When PtNi5Si3 (Amm2) is calculated with PET-OMat-S (machine-learned potential) (remark: doubtful: it relaxed to a cell whose proportions differ from the given one's by over 8%), the formation energy is -0.54 eV per atom.
We ran LAK on CoAl (P63/mmc) and found that its net magnetization is 0.49 Bohr magnetons per atom.
We ran DFT (PBEsol) on scandium gallium oxide (ScGa₃O₆) (Cm) and found that its formation energy is -2.25 eV per atom.
When InBiSe₂Te (R3m) is calculated with PBE+D3(BJ), the atomic volume is 28.3 Å3/atom.
When cubic cesium lead tribromide (-3% strain applied along the [110] axis) is calculated with PET-MAD-S 1.6 (machine-learned potential), the elastic strain energy is 1.904 meV per atom and the uniaxial stress (tension positive) is -0.486 GPa.
We ran DFT (PBE) on ZnIn2Se4 (Aem2) and found that its CBM effective mass is 0.11 m0.
We ran DFT (PBE) on tantalum vanadium selenide (Ta₃VSe₁₀) (Cm) (+2% (001) biaxial strain, out-of-plane dimension fixed) and found that its computed band gap is 0.00 eV.
When Ti6AlSiC4 (P-6m2) (+2% uniaxial strain along [1-100], other dimensions held) is calculated with DFT (PBE), the average nearest-neighbor distance ⟨dNN⟩ is 2.228 Å, the minimum first-shell coordination distance d_min of Si is 2.722 Å and the d_max from Si to its first coordination shell is 2.729 Å.
When zirconium monosilicide (Cmmm) (initial symmetry Pmm2) is calculated with PW91, the DOS within ~0.4 eV of EF is 0.526 states/eV per atom and the E − E(Cmmm) is 0.35 meV per atom.
When Mo0.5W0.5Se2 (monolayer, P63/mmc) is measured, the optical gap is 1.57 eV (monolayer, 300 K, photoluminescence). We ran HSE06@PBE on WMoSe4 (P-6m2) (+2% biaxial strain in the (0001) plane, other dimensions held) and found that its computed band gap is 1.17 eV.
When NbP (I41md) is measured, the highest zone-centre phonon is 389.2 cm⁻¹ (non-centrosymmetric body-centred tetragonal (NbAs type), single crystal, 300 K, polarized micro-Raman). We ran PET-OMAD-S (machine-learned potential) on niobium phosphide (I4₁md) (remark: without LO-TO splitting) and found that its highest Γ-point phonon frequency is 375 cm^-1.
When tin antimonide (Sn₃Sb₄) (Fd3̄m) (under 3 GPa pressure) is calculated with DFT (PBEsol), the DOS within ~0.4 eV of EF is 0.632 states/eV per atom and the enthalpy difference with respect to the P63/m structure is 245.8 meV per atom.
We ran GFN1-xTB (tight binding) on indium aluminum phosphide (InAlP₂) (P4̄m2) ((001) biaxial strain, ε = +1.6%) and found that its elastic strain energy is 3.118 meV per atom and its direction-averaged in-plane stress σip (positive for tension) is 1.289 GPa.
When strontium aluminum zirconium oxide (SrAl₂ZrO₆) (R32) is calculated with DFT (PBEsol), the formation energy is -3.13 eV per atom.
When La3Ta2N3O4 (I-4m2) is calculated with PW91, the DOS within ~0.4 eV of EF is 0.271 states/eV per atom.
When titanium molybdenum nitride (TiMoN₂) (P3m1) is calculated with PET-OMat-S (machine-learned potential), the atomic volume is 9.9 Å3/atom.
When Al₂ZnP₂I₂ (R3m) (under 1 GPa pressure) is calculated with DFT-LDA, the DOS within ~0.4 eV of EF is 0.303 states/eV per atom.
We ran vdW-DF on HfZn₂SiO₆ (R3) and found that its formation energy is -2.63 eV per atom.
We ran DFT-LDA on a sheet of WSeS and found that its computed lowest direct band-gap energy E_dir is 1.824 eV.
We ran TPSS on Sn₃S₂Se₄ (P3m1) (remark: doubtful: it includes the strain energy of another functional's geometry) and found that its formation energy is -0.41 eV per atom.
We ran r2SCAN+rVV10 on indium aluminum phosphide (In₄AlP₅) (R3m) (-1% strain applied along the [0001] axis) and found that its CBM effective mass is 0.11 m0.
We ran LAK on MoFePtNi intermetallic (P4mm) (remark: doubtful: it includes the strain energy of another functional's geometry) and found that its formation energy is -0.12 eV per atom.
When Ag3Cu3Pb2 (Pmm2) is calculated with DFT (PBEsol), the DOS within ~0.2 eV of EF is 0.276 states/eV per atom.
In experiments on Ca2Si (Pnma), the band gap is 0.9 eV (298 K). We ran GW (G0W0 from PBEsol) on Ca2Si (Fm-3m) and found that its computed lowest direct band-gap energy E_dir is 1.174 eV.